Computed values

Measurements on SrHfF6 (P21/c) find a volume of 15.94 Å³/atom (293 K, diffraction). When the strontium hafnium fluoride SrHfF<sub>6</sub> [Cmme] (no spin) is calculated with DFT (r2SCAN), the volume is 13.6 A^3/atom.

We ran DFT (r2SCAN) on a (1 0 -1)-oriented surface of cesium thallium gallium antimonide Cs<sub>6</sub>TlGaSb<sub>4</sub> [Cm] and found that its surface energy per unit area is 0.12 J/m².